{"formula": "NaGaO2", "sg": "Pnma", "xc": "HSE", "theoretical minimum direct band gap [eV]": 4.27}
{"formula": "TlSe-type TlInS2", "sg": "No. 140", "xc": "HSE", "theoretical minimum direct band gap [eV]": 1.53, "ρ [g/cm³]": 6.00, "signed distance to the hull of all other phases (positive above) [meV per atom]": 26, "measured": "TlInS2 (monoclinic layered, C2/c): smallest direct gap 2.28 eV (300 K, optical measurements)"}
{"formula": "CaCu2O4", "sg": "No. 88", "xc": "HSEsol", "theoretical minimum direct band gap [eV]": 2.39, "ρ [g/cm³]": 5.18, "signed distance to the hull of all other phases (positive above) [meV per atom]": -3}
{"formula": "CaBi2O6", "sg": "No. 162", "xc": "HSE", "theoretical minimum direct band gap [eV]": 3.09, "bandgap calculated with spin–orbit coupling (SOC) [eV]": 2.86, "ρ [g/cm³]": 6.96, "signed distance to the hull of all other phases (positive above) [meV per atom]": 36}